First-principles data

In experiments on WOBr4 (I4), the formation enthalpy is -130.1 kcal/mol (298 K). Within optPBE-vdW, tungsten(VI) oxytetrabromide (I4) is found to have a formation energy per atom of -1.2 eV/atom. Ga$_{6}$InSb$_{3}$As$_{4}$ (R3m) was studied in DFT (r2SCAN), where its formation energy per atom equals -0.3 eV/atom. Within hybrid DFT (HSE06), B2 CoGa (Pm-3m) is found to have an average DOS within approximately ±0.2 eV of the Fermi level of 0.270 states/eV per atom and a ⟨v$_{F}$⟩ of 3.713 10⁵ m/s. In the lab, CoNi3 (Fm-3m) shows an ordered moment of 1.9 μB (for Co, neutron diffraction). CoNi$_{3}$ (P6$_{3}$/mmc) was studied in DFT (PBEsol), where its average DOS within approximately ±0.2 eV of the Fermi level equals 1.534 states/eV per atom, its spin polarization near E$_{F}$ equals -79.31 %, its maximum spin magnetic moment on a single atom equals 1.723 Bohr magnetons, its E$_{MAE}$ (easy axis > 0) equals 0.064 meV per atom, its uniaxial magnetocrystalline anisotropy constant K$_{u}$ (positive for easy axis) equals 0.979 MJ/m³ and its orbital magnetic moment μ$_{L}$ of the most magnetic species equals 0.082 Bohr magnetons. Within PBEsol+D3(BJ), HgLi$_{2}$SiS$_{3}$Se (Cc) (remark: doubtful: it includes the strain energy of another functional's geometry) is found to have a formation energy per atom of -0.9 eV/atom. Within DFT (PBEsol), IrNiCsCl$_{6}$ (P312) is found to have a crystallographic density D$_{x}$ of 3.932 g/cc, a mean nearest-neighbour distance of 2.457 Å, an a of 6.110 Å, a unit cell dimension c of 7.793 Å and a ⟨d⟩ from the Ni site to its 6 NNs of 2.369 Å. Hg$_{2}$Pb$_{2}$STe$_{3}$ (P3m1) (with the lattice vectors of Cd$_{2}$Hg$_{2}$STe$_{3}$) was studied in TPSSh, where its theoretical direct gap E$_{g}$,dir equals 0.672 eV. C$_{6}$H$_{8}$N$_{2}$Te$_{2}$ (P2$_{1}$/c) (at p = 4.5 GPa) was studied in v2-sregTM, where its average DOS within approximately ±0.4 eV of the Fermi level equals 0.089 states/eV per atom. C$_{6}$H$_{8}$O$_{4}$ (P1) (at p = 3 GPa) was studied in PBEsol+D3(BJ) (remark: doubtful: the cell's symmetry or starting geometry may have kept it from a lower structure), where its electron band mass equals 2.43 m_0. LiYBaTe$_{3}$ (P2$_{1}$/m) was studied in LAK (remark: doubtful: it includes the strain energy of another functional's geometry), where its formation energy per atom equals -1.6 eV/atom. In$_{3}$Os (P4$_{2}$/mnm) was studied in hybrid DFT (HSE06), where its crystallographic density D$_{x}$ equals 9.825 g/cc, its mean nearest-neighbour distance equals 2.670 Å, its a equals 7.020 Å, its unit cell dimension c equals 7.335 Å and its ⟨d⟩ from the Os site to its 9 NNs equals 2.772 Å. Within MACE-MPA-0 (machine-learned potential), calcium nickel nitride (P4/mmm) (uniaxial strain ∥ [001]: +1.6%, transverse dimensions constant) is found to have an E$_{strained}$ − E$_{unstrained}$ of 5.307 meV per atom and a uniaxial tensile stress (negative in compression) of 7.003 GPa. Within RPA@r²SCAN, PtNbSTe$_{3}$ (P3m1) is found to have a formation energy per atom of -0.5 eV/atom. Within SOGGA, Ta$_{2}$Nb$_{4}$As$_{3}$Bi$_{3}$ (Cm) is found to have an average DOS within approximately ±0.4 eV of the Fermi level of 0.431 states/eV per atom. Experiment gives unstrained Ag2CO3 (P21/m) a volume of 12.57 Å³/atom (diffraction). Ag2CO3 (P21/m) (-1.5% uniaxial strain along [100]) was studied in PET-MAD-S 1.6 (machine-learned potential), where its mean atomic volume equals 12 Å³ per atom. In the lab, CrB2 (P6/mmm) shows a volume of 7.82 Å³/atom (diffraction). AlB2-type chromium diboride was studied in DFT (PBEsol), where its mean atomic volume equals 7 Å³ per atom. Within PET-OMat-S (machine-learned potential), Sn$_{4}$ReCr$_{3}$W$_{4}$ (Amm2) (remark: without LO-TO splitting) is found to have a highest phonon wavenumber at q = 0 (without LO–TO splitting) of 279 cm⁻¹. Ir$_{3}$MnO$_{8}$ (R$\bar{3}$m) (uniaxial strain ε = +2% along [11$\bar{2}$0]) was studied in hybrid DFT (HSE06) (remark: doubtful: the cells may be in different spin or electronic states, so their differences needn't come from the stated change), where its net magnetic moment μ equals 0.2 μB per atom. ReCa$_{2}$O$_{4}$ (I4/mmm) (with the lattice vectors of Ca$_{2}$MnO$_{4}$) was studied in DFT (r2SCAN), where its average DOS within approximately ±0.2 eV of the Fermi level equals 0.218 states/eV per atom. Experiment gives Sb (amorphous) a band gap of 0.1 eV. antimony (Cmmm) was studied in hybrid DFT (HSE06), where its theoretical band-gap energy equals 0.0 eV. Within MACE-MPA-0 (machine-learned potential), Ni$_{2}$RuCdC (P4/mmm) (uniaxial strain ε = +3% along [100]) is found to have a mean atomic volume of 12 Å³ per atom. Pt$_{2}$Y$_{2}$O$_{5}$ (P4$_{2}$/m) was studied in PET-OMat-S (machine-learned potential), where its lowest ω$_{opt}$(Γ) (< 0 if imaginary) equals 96.13 cm⁻¹. CdAuKS$_{2}$ (P2/c) (uniaxial strain ε = +0.5% along [100]) was studied in DFT (PBEsol), where its hole eff. mass (directional harmonic avg.) equals 0.891 m_0, its E$_{strained}$ − E$_{unstrained}$ equals 0.023 meV per atom and its uniaxial tensile stress (negative in compression) equals 0.115 GPa. Within MACE-MPA-0 (machine-learned potential), BiY$_{2}$O$_{2}$ (I4/mmm) (uniaxial strain ε = +1.2% along [100]) is found to have an E$_{strained}$ − E$_{unstrained}$ of 0.590 meV per atom and a uniaxial tensile stress (negative in compression) of 0.775 GPa.